Task: estimate the r2SCAN+SOC result for MnSeS (space group P3m1) (1 + 1 superlattice).
Answer: net spin moment 1.00 μB/atom

Task: estimate the GGA-PBEsol result for CrGeO$_2$ (space group R$\bar{3}$m).
Answer: net spin moment 0.72 μB/atom

Q: What does GGA-PBEsol give for neodymium yttrium gallium antimonide (NdYGa$_4$Sb$_2$) (space group P4/mmm) (2/2 superlattice)?
A: The net spin moment is 0.42 μB/atom.

Task: estimate the r²SCAN result for Au$_2$Ti intermetallic (space group Cmcm).
Answer: net spin moment 0.33 μB/atom

Task: estimate the v2-sregTM result for SmAgPb (space group P63mc).
Answer: net spin moment 1.89 μB/atom

Q: What does GGA-PBEsol give for MnAsTe$_2$ (space group P$\bar{3}$m1) (3/3 superlattice)?
A: The net spin moment is 1.00 μB/atom.

Task: estimate the WC result for TaNbFe$_4$Pt$_2$ intermetallic (space group P4/mmm) (1/1 superlattice).
Answer: net spin moment 0.67 μB/atom

Task: estimate the optPBE-vdW result for gold manganese sulfide (AuMnS$_2$) (space group P2/c).
Answer: net spin moment 0.50 μB/atom

Q: What does optB88-vdW give for MnS$_2$ (manganese disulphide) (space group P6$_3$/mmc)?
A: The net spin moment is 0.35 μB/atom.

Q: What does r2SCAN+SOC give for CoRuNiAl intermetallic (space group P4/nmm) (1/1 superlattice)?
A: The net spin moment is 0.57 μB/atom.

Task: estimate the r2SCAN+SOC result for GdAlGa intermetallic (space group P6/mmm) (1/1 superlattice).
Answer: net spin moment 2.41 μB/atom

Q: What does WC give for Heusler MnFe$_2$Si?
A: The net spin moment is 0.75 μB/atom.
Measurements on it find a saturation moment per atom of 0.575 μB (saturation magnetization).

Q: What does GGA-PBEsol give for praseodymium iron silicide (PrFeSi$_2$) (space group Cmcm)?
A: The net spin moment is 0.47 μB/atom.

Q: What does r²SCAN give for Rh$_3$Fe intermetallic (space group P6$_3$/mmc)?
A: The net spin moment is 1.05 μB/atom.

Q: What does HSE give for Fe2SiSe (space group Cmcm)?
A: The net spin moment is 1.27 μB/atom.

Q: What does GGA-PBEsol give for V2Cr2GaSnC2 (space group P3m1) (1 + 1 superlattice)?
A: The net spin moment is 0.04 μB/atom.

Task: estimate the GGA-PBEsol result for Co$_2$AgSn intermetallic (space group P4/mmm).
Answer: net spin moment 0.30 μB/atom

Q: What does r²SCAN give for Mn$_2$AlGa intermetallic (space group P4/mmm)?
A: The net spin moment is 1.39 μB/atom.

Task: estimate the PBEsol+SOC result for sodium terbium selenide (NaTbSe$_2$) (space group R$\bar{3}$m).
Answer: net spin moment 1.48 μB/atom

Task: estimate the DFT-LDA result for WCo$_5$ intermetallic (space group Cmmm).
Answer: net spin moment 0.37 μB/atom

Task: estimate the HSE result for FeCo$_2$Zn intermetallic (space group Fm$\bar{3}$m).
Answer: net spin moment 1.55 μB/atom

Task: estimate the GGA-PBEsol result for cobalt nickel silicide (CoNiSi$_2$) (space group Pmm2) (1/1 superlattice).
Answer: net spin moment 0.07 μB/atom

Task: estimate the HSE result for Gd$_4$BiSbO$_4$ (space group Pmmn) (2/2 superlattice).
Answer: net spin moment 2.80 μB/atom

Task: estimate the rSCAN result for MnMoCo2Ni4 (space group P4/mmm) (2 + 2 superlattice).
Answer: net spin moment 0.81 μB/atom

Q: What does DFT-LDA give for cesium manganese cadmium bromide (Cs$_2$MnCdBr$_6$) (space group P$\bar{3}$m1) (1/1 superlattice)?
A: The net spin moment is 0.50 μB/atom.

Q: What does HSE give for Tb2CuInC (space group P4/mmm)?
A: The net spin moment is 2.54 μB/atom.

Q: What does HLE17 give for molybdenum manganese tin carbide (Mo$_3$MnSn$_2$C$_2$) (space group P3m1)?
A: The net spin moment is 0.34 μB/atom.

Task: estimate the GGA-PBEsol result for TaMnO$_2$F$_4$ (space group P4/mmm) (1/1 superlattice).
Answer: net spin moment 0.48 μB/atom

Q: What does DFT-LDA give for a two-dimensional crystal of manganese gallium selenide (Mn$_2$Ga$_2$Se$_5$) (2L, parallel orientation, Se eclipsing Se)?
A: The net spin moment is 1.05 μB/atom.

Q: What does HSE give for iron cobalt ruthenium germanide (FeCoRuGe) (space group F$\bar{4}$3m) (1/1 superlattice)?
A: The net spin moment is 1.25 μB/atom.
When FeCoRuGe (F-43m) is measured, the saturation moment per atom is 1.25 μB (5 K, isothermal magnetisation).

Q: What does r²SCAN give for TiFe4Zn (space group F-43m) (remark: doubtful)?
A: The net spin moment is 1.10 μB/atom.

Task: estimate the GGA-PBEsol result for Y$_2$Co$_4$SiGe (space group C2/m) (2/2 superlattice).
Answer: net spin moment 0.05 μB/atom